Computed values

Cu4TiS4(001) slab (I-42m), 20.9 Å film by PBEsol => EA 4.7 eV
Ge3SSeTe(11-20) slab (P3m1), 4.0 Å film by r²SCAN => EA 3.9 eV
Ga3TeSe2, 2D sheet by r²SCAN => EA 3.7 eV
ilmenite-type potassium metaantimonate(10-11) slab, 9.1 Å film by PBEsol+D3 => EA 1.7 eV
monoclinic InGaO3(100) slab (C2/m), 19.0 Å film by HSE06@PBE => EA 4.6 eV
hawleyite (cadmium sulfide), (110)-oriented surface, 12.4 Å film by PBE+D3 => EA 4.2 eV; vs experiment: CdS (P63mc): electron affinity = 4.8 eV (single crystal, photoemission)
SbPO4 (P21/m), sheet, 1 layer by PBEsol+D3(BJ) => EA 2.1 eV
HfSSe (P3m1), 2D sheet, 5 layers by LDA (remark: doubtful) => EA 5.4 eV